| Crystal | Space group | System | Functional | Remark | Result | experimental value |
|---|---|---|---|---|---|---|
| ordered BaCaZnAs0.5P0.5Bi | Cm | lattice fixed to that of Ba2Ca2Cd2AsPBi2 | DFT (r2SCAN) | doubtful: the result may have an error that comes from the set-up or the analysis | avg. 1NN shell distance (Zn site) 2.818 Å | - |
| Ge6 Pd1 Y2 | Amm2 | - | SevenNet-l3i5 (machine-learned potential) | - | formation energy -0.53 eV/atom | - |
| Cd2 Mg1 Te3 | Cm | lattice fixed to that of MgZn2Te3 | DFT (r2SCAN) | - | arithmetic mean of the Voigt and Reuss shear moduli 9.53 GPa; aggregate Young's modulus Y (VRH) 27.36 GPa; Voigt-Reuss-Hill Poisson ratio ν_VRH 0.435; longitudinal acoustic velocity (polycrystalline average) 3.790 km/s; isotropic aggregate VS 1.284 km/s | - |
| Ru3 Ti5 | P4/mmm | - | SCAN | - | electronic density of states near the Fermi level (within about 0.2 eV) 0.722 states/eV per atom | - |
| C3Ge12Si | R3m | - | DFT (PBEsol) | - | formation energy 0.45 eV/atom | - |
| Fe3 Mn1 Te4 | P-42m | - | DFT (r2SCAN) | - | magnetic moment per atom 0.02 μB per atom | - |
| F6 Ge1 Zr1 | Cmme | - | DFT (r2SCAN) | doubtful | direction-averaged hole mass mh (harmonic mean) 1.490 m₀ | - |
| Ag1 Sc6 Se1 Te1 | P-62m | - | MACE-MPA-0 (machine-learned potential) | - | volume 21.7 Å³ per atom | - |
| O6 Sc1 Sr2 Ta1 | P4/mmm | - | SevenNet-0 (machine-learned potential) | - | arithmetic mean of the Voigt and Reuss shear moduli 82.38 GPa; aggregate Young's modulus Y (VRH) 208.8 GPa; C11 312.4 GPa; C12 78.14 GPa; C13 74.68 GPa; C33 269.0 GPa | - |
| Al6 Cu1 Ni3 | P3m1 | under +2.25% shear between [1-100] and [0001] | DFT-LDA | - | electronic density of states near the Fermi level (within about 0.2 eV) 0.233 states/eV per atom | - |
| ordered Mg0.5Cd0.25Zn0.25O | P3m1 | - | HISS | - | effective mass of electrons 0.41 m₀ | - |
| Ga1 Ir2 Mn1 | P4/mmm | parallel spins | DFT-LDA | doubtful: the average over energy may be far from the value at the Fermi level itself, and can even change the other way | spin polarisation near the Fermi level 62.82 % | - |
| CHN5O3 | Cc | - | rVV10 | - | B0 16 GPa | - |
| Ba2IrPtIn4 | Amm2 | +2% uniaxial strain along [010] | DFT (PBEsol) | - | electronic density of states near the Fermi level (within about 0.2 eV) 0.378 states/eV per atom; E_strain 2.212 meV per atom; longitudinal stress in uniaxial tension (+) or compression (−) 1.260 GPa | - |
| As1 Nd1 P1 Ru2 | I4mm | - | DFT (PBEsol) | - | spin polarisation near the Fermi level 78.65 %; maximum site-projected spin moment 3.263 μB | - |
| C5H8N4O4 | Cc | 2 GPa | HSE06+D3(BJ) | - | volume 8.5 Å³ per atom | C5H8N4O4 (Cc) at ambient pressure: volume 9.56 Å³/atom (293 K, diffraction) |
| Cd1 Sc6 Si1 Zn4 | Cmmm | - | DFT (r2SCAN) | - | B0 83 GPa | - |
| Sn2MgO3 | Pmn21 | - | DFT (PBEsol) | - | theoretical E_gap 1.03 eV | - |
| Al1 Nb2 Ru4 Ti1 | R-3m | biaxially strained by +2% in the (0001) plane | DFT (r2SCAN) | - | (0001) out-of-plane strain -1.667 % | - |
| dimagnesium carbide | Fm-3m | biaxially strained by -1.5% in the (001) plane | PBEsol+D3(BJ) | - | volume 12.5 Å³ per atom | - |
| SnH3Cl | Cmc21 | at 1 GPa | HSE06+D3 | - | effective mass of electrons 0.46 m₀ | - |
| BSe | P63/mmc | - | RPA@r2SCAN | - | total-energy difference E − E_R3m 1267 meV per atom | - |
| Ag1 Ti2 | Cmmm | - | DFT-LDA | doubtful: it includes the strain energy of another functional's geometry | formation energy 0.07 eV/atom | Ag1 Ti2 (I4/mmm): formation enthalpy -6.901 kJ/mol (powder, direct synthesis calorimetry) |
| Nb2CoAl4 | Cm | spins alternating (010) planes | hybrid DFT (HSE06) | - | theoretical E_gap 0.00 eV | - |
| AgIn3Sb3 | I4mm | - | DFT (PBEsol) | - | theoretical density 7.905 g/cm³; ⟨dNN⟩ 3.126 Å; unit-cell edge length a 3.237 Å; cell parameter along the c axis 32.77 Å; mean Ag-site bond distance (CN = 12) 3.067 Å | - |
| Au2PSe | R-3m | - | hybrid DFT (HSE06) | - | volume 18.5 Å³ per atom | - |
| Ca1 Cu2 Sn2 | I4/mmm | - | DFT (r2SCAN) | - | formation energy -0.30 eV/atom | - |
| RhCo3Ag3Au | P-4m2 | - | PBEsol+DMFT | - | largest screened d-shell local moment in the paramagnetic phase 1.799 μB; largest instantaneous d-electron local moment 1.933 μB | - |
| Ag1 In1 Sn1 | P4mm | 4 GPa | PBEsol+D3(BJ)+SOC | - | electronic density of states near the Fermi level (within about 0.2 eV) 0.419 states/eV per atom | - |
| NaMgAsO4 | I-4 | - | DFT (PBEsol) | without LO-TO splitting | top zone-centre optical mode 827 1/cm | - |
| C15H10O2 | P-1 | - | rVV10 | - | theoretical smallest valence-to-conduction band gap at the same k-point 1.685 eV | - |
| In3 N7 Sc4 | I4/mmm | I4/mmm configuration, 57% heteroatomic pairs | DFT (r2SCAN) | - | formation energy -1.20 eV/atom | - |